First-principles data

crystal; symmetry; system; method; remark; result; experiment
germanium disulfide-II; -; -; RPA@r2SCAN; -; formation enthalpy -0.51 eV per atom; GeS2 (phase not stated): formation enthalpy = -125.4 kJ/mol (298 K)
VAu; P4/nmm; at 8 GPa; MACE-MPA-0 (machine-learned potential); -; lowest optical-branch frequency at the BZ center (negative for an imaginary mode) 93.06 cm⁻¹; -
Zn4Mg2SbAs3; Cm; -; GGA-PBEsol; -; "density 5.507 g cm⁻³; average distance from each atom to its closest neighbor 2.573 angstrom; a 15.31 angstrom; lattice constant b 4.089 angstrom; length of lattice vector c 7.120 angstrom; β (conventional cell) 117.3 deg"; -
LiF; Fm-3m; -1.6% biaxial strain in the (110) plane; GGA-PBEsol; -; "density 2.751 g cm⁻³; average distance from each atom to its closest neighbor 1.969 angstrom; shortest bond length from Li to its first coordination sphere 1.969 angstrom; largest Li–ligand distance in the first coordination shell 1.994 angstrom; out-of-plane strain ε⊥ for the (110) orientation 0.826 %"; unstrained LiF (Fm-3m): density = 2.6 g/cm³ (single crystal, 293 K)
Ga4InAlP4Sb2; C2; -; vdW-DF3-opt1; -; CBM effective mass 0.06 mₑ; -
CuSn2; I4/mcm; on the lattice of AgSn2; GGA-PBEsol; without LO-TO splitting; maximum zone-center phonon frequency (no LO-TO splitting) 96 cm⁻¹; -
AcKSeTe; R3m; -; GGA-PBEsol; -; CBM effective mass 0.51 mₑ; -
RbCs3N6Br2; P4; -; r2SCAN+D3(BJ); doubtful: it includes the strain energy of another functional's geometry; formation enthalpy -0.89 eV per atom; -
Bi2Ba2O2Se3; C2/m; -; GGA-PBEsol; -; formation enthalpy -1.56 eV per atom; -
InPbCsCl6; P312; -; PBEsol+D3(BJ); -; CBM effective mass 1.32 mₑ; -
SrZn2O3; Immm; -3% biaxial strain in the (001) plane; GGA-PBEsol; -; "largest Sr–ligand distance in the first coordination shell 2.622 angstrom; out-of-plane strain ε⊥ for the (001) orientation 2.647 %"; -
ZnTe; F-43m; -; r2SCAN meta-GGA; without LO-TO splitting; maximum zone-center phonon frequency (no LO-TO splitting) 176 cm⁻¹; highest zone-centre phonon = 177 cm⁻¹ (zinc blende, single crystal, 300 K, off-resonance Raman)